DFT results

| Compound | Symmetry | experiment | Functional | Volume by a learned potential, on a structure that it relaxed and DFT didn't [Å³ per atom] | Formation energy by a learned potential, on a structure that it relaxed and DFT didn't [eV per atom] | Energy above rivals by a learned potential, on a structure that it relaxed and DFT didn't [meV per atom] |
|---|---|---|---|---|---|---|
| pentalithium aluminate | P-42c | Li5AlO4 (Pmmn): volume 9.36 Å³/atom (diffraction) | a learned potential, on a structure that the potential relaxed and DFT didn't | 9.14 | -2.462 | 56 |
| LiMgRe2Al2 | P4mm | - | a learned potential, on a structure that the potential relaxed and DFT didn't | 15.73 | -0.126 | 104 |